Crystal  Space group  lab value  Functional  Result
Bi4GeS7  #164  -  DFT-HSE06  calculated smallest valence-to-conduction band separation at the same k-point 1.31 eV
BiCaCs  #194  -  HSEsol  calculated smallest valence-to-conduction band separation at the same k-point 0.58 eV; calculated density 4.56 g/cm3; energy relative to competing phases 227 meV atom⁻¹
Li5Ca2Zr3N7  R3m  -  DFT-HSE06  calculated smallest valence-to-conduction band separation at the same k-point 2.46 eV
ordered Mg0.75Cd0.25S  #215  -  DFT-HSE06  calculated smallest valence-to-conduction band separation at the same k-point 3.81 eV
NaLi3N4H8  #82  -  DFT-HSE06  calculated smallest valence-to-conduction band separation at the same k-point 4.26 eV; calculated density 1.23 g/cm3; energy relative to competing phases -1 meV atom⁻¹
uranium(V) oxide  #160  -  DFT-r2SCAN  calculated smallest valence-to-conduction band separation at the same k-point 0.46 eV
BiCs3Se3  #198  -  HSEsol  calculated smallest valence-to-conduction band separation at the same k-point 2.84 eV; calculated band-gap energy (incl. SOC) 2.58 eV; calculated density 4.77 g/cm3; energy relative to competing phases -62 meV atom⁻¹
Pb3Tl2Se4  #166  -  DFT-r2SCAN  calculated smallest valence-to-conduction band separation at the same k-point 0.62 eV; calculated band-gap energy (incl. SOC) 0.10 eV
perovskite scandium chromite  -  -  DFT-r2SCAN  calculated smallest valence-to-conduction band separation at the same k-point 2.44 eV
AuHgI3  #9  -  DFT-HSE06  calculated smallest valence-to-conduction band separation at the same k-point 2.67 eV
ditantalum pentoxide  #47  Ta2O5 (Amm2): band gap 4.0 eV (powder, diffuse reflectance)  DFT-HSE06  calculated smallest valence-to-conduction band separation at the same k-point 2.36 eV
rutile-type manganous fluoride  -  band gap 9.0 eV (rutile)  r²SCAN+U+rVV10  calculated smallest valence-to-conduction band separation at the same k-point 3.60 eV